As measured, unstrained PdCrO2 (R-3m) has a band gap of 0 eV (a metal, no gap). PdCrO2 (space group C2/m) (+1.5% uniaxial strain along [010]) was studied in DFT-r2SCAN, where its calculated bandgap energy equals 0.00 eV.
Cu2 K1 O3 Rb1 (space group R-3m) (under 3 GPa) was studied in DFT-r2SCAN, where its calculated bandgap energy equals 0.00 eV.
In the lab, O3 Sr1 Ti1 (Pm-3m) shows a band gap of 3.2 eV (bulk). Within HSEsol, O3 Sr1 Ti1 (space group R3m) is found to have a calculated bandgap energy of 3.36 eV.
Bi1 Fe2 O6 Ru1 (space group R3) (under 5 GPa) was studied in DFT-r2SCAN (remark: not the ground state), where its calculated bandgap energy equals 0.00 eV.